Computed values

vdW-DF3-opt1 predicts that Tl2Se (P-3m1) has a lowest optical-branch frequency at the BZ center (negative for an imaginary mode) of 55.60 cm⁻¹. r2SCAN+D3(BJ) predicts that ordered Hf0.5Zr0.5S1.5Te0.5 (Cm) (-0.75% biaxial strain in the (100) plane) (remark: without LO-TO splitting) has a highest optical phonon frequency at Γ of 316 cm⁻¹. r2SCAN gives Ta4 W1 (R-3m) (-1.5% uniaxial strain along [11-20]) a mean ε_trans of 0.546 %. r2SCAN+D3(BJ) predicts that orthorhombic SiS2 has a length of lattice vector a of 5.489 Å, a lattice constant b of 9.575 Å, a cell length c of 5.512 Å, a crystallographic density Dx of 2.114 g cm⁻³, a mean nearest-neighbour distance of 2.128 Å and a minimum distance from S to its nearest neighbors of 2.128 Å. Experimentally, SiS2 (Ibam) has a = 5.564 Å (structure determination, on the paper's own axes) and a density of 2.02 g/cm³ (orthorhombic). MS2 gives As2 Ca1 La1 Ni2 (P-3m1) a N(E) within ~0.2 eV of EF of 0.369 states/eV per atom. PBEsol predicts that W2SiGe3 (C2) has a bulk modulus B0 of 199 GPa. HSE06 predicts that Mo2 Nb1 (Cmcm) (at 4 GPa) has a mean atomic volume of 16 Å3/atom. HSE06 gives H6 Mg2 Sr1 (P-31m) (-2.25% biaxial strain in the (11-20) plane, other dimensions held) a calculated minimum direct band gap of 3.966 eV, a strain energy per atom of 3.872 meV atom⁻¹ and a mean in-plane stress σ∥ (positive = tensile) of -2.207 GPa. HSE06 predicts that Cl1 F5 Ti1 Zr1 (I4mm) (remark: not the ground state) has a ΔHf of -3.4 eV per atom. HSEsol gives Al1 Si1 Sr1 Zn2 (Imm2) a mean atomic volume of 19 Å3/atom. HSE06 predicts that wolframite InTaO4 (-1% biaxial strain in the (001) plane) (remark: without LO-TO splitting) has a highest optical phonon frequency at Γ of 844 cm⁻¹. In experiments on unstrained InTaO4 (P2/c), the highest zone-centre phonon is 829 cm⁻¹ (powder, Raman scattering). PBEsol gives ordered Ba0.5Sr0.5NiRuGe2 (C222) a mean atomic volume of 19 Å3/atom. HSE06 gives N2 Si1 Sr1 (I-42d) a calculated Eg of 4.7 eV. Experimentally, N2 Si1 Sr1 (P21/c) has a band gap of 4.2 eV (powder, diffuse reflectance). PET-OMAD-S (machine-learned potential) gives N2 Rb1 V1 (Fd-3m) a ΔHf of -0.9 eV per atom. LDA gives Na2GaI3 (Immm) a calculated minimum direct band gap of 2.388 eV. TPSS predicts that LaScZn2 (Fm-3m) (remark: doubtful: the average over energy may be far from the value at the Fermi level itself, and can even change the other way) has a N(E) within ~0.2 eV of EF of 1.168 states/eV per atom. PBEsol+SOC predicts that RuNi2Ag (R-3m) (on the lattice of CoNi2Ag) has a N(E) within ~0.2 eV of EF of 1.123 states/eV per atom. PET-OMat-S (machine-learned potential) predicts that Al1 Co7 (Fm-3m) (+0.75% uniaxial strain along [001]) has a strain energy per atom of 0.252 meV atom⁻¹ and a uniaxial stress (tension positive) of 0.915 GPa. PBEsol gives Ba1 Cd1 Li2 Sb2 (C2/m) a mean atomic volume of 25 Å3/atom. optB88-vdW gives Ir1 Nb3 Ru4 (I4/mmm) a ΔHf of -0.2 eV per atom. PBEsol+D3 gives ordered InP0.75As0.25 (P3m1) (+1.6% uniaxial strain along [0001]) a mean atomic volume of 26 Å3/atom. r2SCAN predicts that Eu2PdCuP2 (P-6m2) has a polycrystalline shear wave velocity of 2.553 km/s and a θD from the mean sound velocity of 310.7 K. PBEsol gives Al1 Ba2 Cl1 O3 (P4/nmm) a conduction-band effective mass of 0.54 m0. HSE06 predicts that LaCuSnS3 (Ama2) (on the lattice of YCuSnS3) (remark: doubtful: a control may not isolate what it is meant to, or may not be quite as described) has a calculated minimum direct band gap of 2.066 eV. PET-OMAD-S (machine-learned potential) predicts that ordered In0.375Ga0.375Al0.25Sb (R3m) has a lowest optical-branch frequency at the BZ center (negative for an imaginary mode) of 20.37 cm⁻¹, an isotropic average of the lattice thermal conductivity tensor at room temperature of 7.785 W/(m·K), a lattice thermal conductivity perpendicular to the c axis at room temperature of 8.944 W/(m·K), a c-axis component of the lattice thermal conductivity tensor at room temperature of 5.468 W/(m·K) and an average κL at room temperature (isotopically pure) of 7.849 W/(m·K). optB88-vdW predicts that MgRhSi (P-62m) (remark: doubtful: it includes the strain energy of another functional's geometry) has a ΔHf of -0.5 eV per atom. PBEsol gives P1 Pd2 (Fm-3m) a N(E) within ~0.2 eV of EF of 0.683 states/eV per atom, an average Fermi velocity of 5.666 10⁵ m/s, a VRH shear modulus G of 41.09 GPa, an E_VRH of 114.7 GPa, a C11 of 231.4 GPa and a C12 of 158.2 GPa. r2SCAN+rVV10 gives Al2 Co5 Ni1 (I4/mmm) (remark: doubtful: the cell and its end members may not have kept one structure) a mixing energy relative to Ni3Al and Co3Al in the Pm-3m structure of 8.906 meV atom⁻¹. LDA gives Ag1 F2 K1 (R-3m) an average electronic part of the relative permittivity of 2.644, a directionally averaged long-wavelength refractive index of 1.626 and an optical birefringence (extraordinary minus ordinary) of -0.077. PET-OMAD-S (machine-learned potential) gives Ga3 Pt1 Y2 (Cm) a ΔHf of -0.9 eV per atom. HSE06 predicts that Bi1 I2 La1 O2 (P4mm) has a calculated Eg of 2.3 eV. PBEsol predicts that stannite Cu2ZnSnSe4 (+2% biaxial strain in the (110) plane, other dimensions held) has a strain energy per atom of 8.207 meV atom⁻¹ and a mean in-plane stress σ∥ (positive = tensile) of 2.779 GPa.